DFT results

crystal & space group & case & functional & remark & result & expt. \\
\hline
Sr2CaPd3Sb4 & P-4m2 & neutral Sb vacancy (site 1 of 3), 30-atom cell & HSE06 & - & electronic DOS in a window of about ±0.4 eV centered on the Fermi energy 0.364 states/eV per atom & - \\
Nb3In & Pm-3n & - & rev-vdW-DF2 & - & electronic DOS in a window of about ±0.4 eV centered on the Fermi energy 1.318 states/eV per atom & - \\
Zr2CuAs4 & P-4m2 & neutral Kr interstitial, 28-atom cell & SG4 & - & electronic DOS in a window of about ±0.4 eV centered on the Fermi energy 0.302 states/eV per atom & - \\
Mn2AlB2 & P4/mbm & - & MS0 & - & electronic DOS in a window of about ±0.4 eV centered on the Fermi energy 0.319 states/eV per atom; spin polarization P close to the Fermi level 61.81 %; largest atomic spin magnetic moment 0.552 μB & Mn2AlB2 (Cmmm): ordered moment = 0.71 μB (for Mn, 1.6 K, neutron powder diffraction) \\
Pt$_{3}$Pd$_{3}$Zn & P6$_{3}$/m, hexagonal & neutral interstitial oxygen (O$_{\mathrm{i}}$), 28 atoms/cell & r2SCAN & - & electronic DOS in a window of about ±0.4 eV centered on the Fermi energy 1.096 states/eV per atom & - \\
La4PdNi & P4/mcc & neutral La interstitial, 24-atom cell & PBEsol & - & electronic DOS in a window of about ±0.4 eV centered on the Fermi energy 1.136 states/eV per atom & - \\
MgY$_{3}$Pd$_{4}$ & P4/mmm, tetragonal & neutral interstitial boron (B$_{\mathrm{i}}$), 32 atoms/cell & PBEsol & - & electronic DOS in a window of about ±0.4 eV centered on the Fermi energy 0.517 states/eV per atom & - \\
CrCo$_{4}$ & C2/m, monoclinic & neutral interstitial hydrogen (H$_{\mathrm{i}}$), 30 atoms/cell & r2SCAN+rVV10 & doubtful: the cells may be in different spin or electronic states, so their differences needn't come from the stated change & electronic DOS in a window of about ±0.4 eV centered on the Fermi energy 0.933 states/eV per atom; spin polarization P close to the Fermi level -53.58 %; total magnetization of the cell 33.47 μB; largest atomic spin magnetic moment 2.761 μB & - \\
Nb$_{2}$W$_{4}$C$_{3}$N$_{3}$ & P3m1, trigonal & - & r2SCAN & - & electronic DOS in a window of about ±0.4 eV centered on the Fermi energy 0.251 states/eV per atom & - \\
Hf3Te2 & I4/mmm & S substituting for Te, 25% S & rVV10 & - & electronic DOS in a window of about ±0.4 eV centered on the Fermi energy 0.545 states/eV per atom & - \\
CrPt$_{4}$Ni$_{3}$ & C2/m, monoclinic & lithium on the nickel site (LiNi) (next to 4 Ni and 8 Pt), 1/12 substitution & PBEsol & doubtful: it relaxed to a cell whose proportions differ from the given one's by over 8% & electronic DOS in a window of about ±0.4 eV centered on the Fermi energy 1.330 states/eV per atom; spin polarization P close to the Fermi level 8.46 %; total magnetization of the cell 13.5 μB; largest atomic spin magnetic moment 2.163 μB & - \\
fluorite-type PtAl2 & Fm-3m & Ag substituting for Al, 1 in 16 & optPBE-vdW & - & electronic DOS in a window of about ±0.4 eV centered on the Fermi energy 0.394 states/eV per atom & - \\
Ti$_{12}$ZnGa$_{3}$ & P4/mmm, tetragonal & germanium on the gallium site (GeGa) (site 2 of 2), 1/6 substitution & HSE06 & - & electronic DOS in a window of about ±0.4 eV centered on the Fermi energy 0.780 states/eV per atom & - \\
Hf$_{2}$Cr$_{3}$Si & P6$_{3}$/mmc, hexagonal & niobium on the hafnium site (NbHf), 1/12 substitution & r2SCAN & - & electronic DOS in a window of about ±0.4 eV centered on the Fermi energy 0.841 states/eV per atom & - \\
AgSn$_{2}$Sb$_{3}$ & Cc, monoclinic & - & LDA & - & electronic DOS in a window of about ±0.4 eV centered on the Fermi energy 0.173 states/eV per atom & - \\
Ta$_{8}$Nb$_{5}$ & P$\bar{1}$, triclinic & neutral niobium-on-tantalum antisite defect (NbTa) (site 4 of 4), 26 atoms/cell & AM05 & - & electronic DOS in a window of about ±0.4 eV centered on the Fermi energy 1.317 states/eV per atom & - \\
CaC6 & R-3m & - & r2SCAN+rVV10 & - & electronic DOS in a window of about ±0.4 eV centered on the Fermi energy 0.185 states/eV per atom & - \\
Co6NiCu3 & P3m1 & Mn substituting for Cu (site 2 of 3), 8.33% Mn & r2SCAN & - & electronic DOS in a window of about ±0.4 eV centered on the Fermi energy 0.719 states/eV per atom; spin polarization P close to the Fermi level -62.27 %; total magnetization of the cell 48.48 μB; largest atomic spin magnetic moment 3.535 μB & - \\
HfCuZn & P31m, trigonal & indium on the zinc site (InZn), 1/9 substitution & PBEsol & - & electronic DOS in a window of about ±0.4 eV centered on the Fermi energy 0.575 states/eV per atom & - \\
TiAl & P3m1, trigonal & niobium on the titanium site (NbTi) (site 1 of 5), 1/20 substitution & r2SCAN-L & - & electronic DOS in a window of about ±0.4 eV centered on the Fermi energy 0.875 states/eV per atom & - \\
PtCoNi$_{2}$B$_{4}$ & Pm, monoclinic & - & r2SCAN & - & electronic DOS in a window of about ±0.4 eV centered on the Fermi energy 0.436 states/eV per atom & - \\
D022 TaAl$_{3}$ & I4/mmm, tetragonal & zinc on the tantalum site (ZnTa), 1/9 substitution & r2SCAN+rVV10 & - & electronic DOS in a window of about ±0.4 eV centered on the Fermi energy 0.214 states/eV per atom & - \\
Sr$_{3}$NbTi$_{2}$O$_{9}$ & Cmmm, orthorhombic & neutral oxygen vacancy defect (VO) (site 4 of 4), 30 atoms/cell & optB88-vdW & - & electronic DOS in a window of about ±0.4 eV centered on the Fermi energy 0.293 states/eV per atom & - \\
Ca2Pt3Sb & R-3m & neutral Ca-on-Sb antisite, 24-atom cell & PBEsol & - & electronic DOS in a window of about ±0.4 eV centered on the Fermi energy 0.494 states/eV per atom & - \\